{"formula": "Mg4SSe3", "sg": "Amm2", "xc": "r²SCAN", "electron effective mass [m_e]": 0.24}
{"formula": "PtSe2O8", "sg": "C2/m", "case": "on the lattice of PtS2O8", "xc": "RS-DDH", "calculated smallest direct gap [eV]": 4.269}
{"formula": "V4Se7S", "sg": "P3m1", "case": "treated as non-magnetic", "xc": "MS-PBEl", "remark": "doubtful: it includes the strain energy of another functional's geometry", "energy relative to the ferromagnetic start [meV per V atom]": 123.3}
{"formula": "Sn4PtIrCaSr", "sg": "Amm2", "case": "ε_biax = -1% in the (001) plane", "xc": "BEEF-vdW", "density of states within about 0.2 eV of the Fermi level [states/eV per atom]": 0.396}
{"formula": "magnesium germanide", "sg": "P4/nmm", "experimental value": "Mg2Ge (antifluorite, Fm-3m): density 3.08 g/cm³", "xc": "r²SCAN", "density [g/cm³]": 3.320, "mean distance to the nearest neighbour [Å]": 2.694, "lattice constant a [Å]": 4.191, "lattice constant c [Å]": 6.905, "shortest distance from Mg to another atom [Å]": 2.670}
{"formula": "LiVPtZn", "sg": "F-43m", "case": "on the lattice of LiNbPtZn", "xc": "N12", "shear modulus (Hill average) [GPa]": 57.19, "Young's modulus (Hill average) [GPa]": 143.3, "elastic constant C11 [GPa]": 135.7, "elastic constant C12 [GPa]": 77.14, "elastic constant C44 [GPa]": 89.34, "Poisson's ratio (Hill average)": 0.253}
{"formula": "lutetium trifluoride", "sg": "Pm-3m", "case": "ε = +2.4% along [001], all other strain components zero", "experimental value": "unstrained LuF3 (Pnma): electronic permittivity 2.529 (along a, 295 K, polarized infrared reflectance), refractive index 1.525 (at 589 nm)", "xc": "GGA-PBEsol", "lowest optical phonon at the zone centre (negative if imaginary) [cm⁻¹]": 99.24, "mean electronic relative permittivity": 2.020, "long-wavelength refractive index (mean over directions)": 1.421, "birefringence (extraordinary less ordinary index)": 0.003}
{"formula": "W4C3", "sg": "R-3m", "case": "constrained to the V4C3 lattice", "xc": "r²SCAN", "mean distance to the nearest neighbour [Å]": 2.044, "mean distance from the W site to its first shell of neighbours [Å]": 2.060}
{"formula": "Tl2TeO4", "sg": "I4/mmm", "xc": "r²SCAN", "remark": "without LO-TO splitting", "highest zone-center phonon [cm-1]": 729}
{"formula": "C3H3BrN2O3", "sg": "P21/m", "case": "-0.5% biaxial strain in the (001) plane", "xc": "r2SCAN+rVV10", "electron effective mass [m_e]": 3.90}
{"formula": "titanium(IV) sulfide", "case": "two-dimensional crystal", "xc": "GGA-PBEsol", "work function [eV]": 5.7}
{"formula": "Tl2TeCl4I2", "sg": "I4/m", "xc": "PET-OMat-S (machine-learned potential)", "formation energy [eV/atom]": -0.9}
{"formula": "CsHI2", "sg": "I4/mcm", "case": "-1.5% uniaxial strain along [100]", "xc": "r2SCAN+SOC", "electron effective mass [m_e]": 0.68}
{"formula": "ruthenium monophosphide", "sg": "Pnma", "case": "under 8 GPa", "xc": "r²SCAN", "volume [Å³/atom]": 13}
{"formula": "MnP-type vanadium monosulfide", "case": "+0.8% [100] uniaxial strain", "xc": "r²SCAN", "longest distance from V to its first shell of neighbours [Å]": 2.521}
{"formula": "GaPtMo", "sg": "Cmmm", "xc": "MS-PBEl", "density of states within about 0.2 eV of the Fermi level [states/eV per atom]": 0.545}
{"formula": "ZnMn2W", "sg": "P4/mmm", "xc": "GGA-PBEsol", "formation energy [eV/atom]": 0.1}
{"formula": "HfSeTe", "sg": "P3m1", "xc": "r2SCAN+rVV10", "shear modulus (Hill average) [GPa]": 21.83, "Young's modulus (Hill average) [GPa]": 52.86, "elastic constant C11 [GPa]": 99.96, "elastic constant C12 [GPa]": 19.71, "elastic constant C13 [GPa]": 8.86, "elastic constant C33 [GPa]": 35.61}
{"formula": "Pb2LaBiO6", "sg": "C2/m", "case": "on the lattice of Ba2LaBiO6", "xc": "GW (G0W0@r2SCAN)", "calculated smallest direct gap [eV]": 2.794}
{"formula": "Co2Ti4ScY", "sg": "Pm", "case": "under 5 GPa", "xc": "r²SCAN", "calculated band gap [eV]": 0.0}
{"formula": "δ-SnAu", "sg": "P63/mmc", "case": "ε_biax = +2% in the (0001) plane", "experimental value": "unstrained SnAu (B8_1, P63/mmc): band gap 0 eV (a metal, no gap)", "xc": "HSE", "calculated band gap [eV]": 0.0}
{"formula": "ReLaRb2N4", "sg": "I-4", "xc": "HSE", "remark": "doubtful: the step to a band edge, which was taken from another method's bands, may not hold here", "calculated band gap [eV]": 2.9}
{"formula": "Sc2ZrCo3", "sg": "P4/mmm", "xc": "HSE", "remark": "doubtful", "density of states within about 0.2 eV of the Fermi level [states/eV per atom]": 0.321, "spin polarisation near the Fermi level [%]": 33.54}
{"formula": "Pt3AgZn2", "sg": "P4/mmm", "xc": "PET-OMAD-S (machine-learned potential)", "formation energy [eV/atom]": -0.4}